1. orthoferrite TbFeO3: PBE+U volume 12 Å3/atom; vs lab value: volume = 11.39 Å³/atom (diffraction)
2. C15 NdIr2: optB88-vdW volume 19 Å3/atom; vs lab value: volume = 18.33 Å³/atom (diffraction)
3. phenacite-type germanium nitride: r2SCAN+rVV10 volume 12 Å3/atom
4. monoclinic sodium hexatitanate (Na2Ti6O13) (C2/m): optB88-vdW volume 12 Å3/atom; vs lab value: volume = 12.20 Å³/atom (diffraction)
5. FeGa3 (P42/mnm): AM05 volume 15 Å3/atom; vs lab value: volume = 16.07 Å³/atom (diffraction)
6. alpha-tungsten disilicide: r2SCAN+D3 volume 13 Å3/atom; vs lab value: volume = 13.48 Å³/atom (diffraction)
7. LiNiPO4 (Pnma): PBE+D3 (remark: D3 may have made this false) volume 10 Å3/atom; vs lab value: volume = 9.81 Å³/atom (diffraction)
8. hexagonal Pd2Ge: vdW-DF2 volume 17 Å3/atom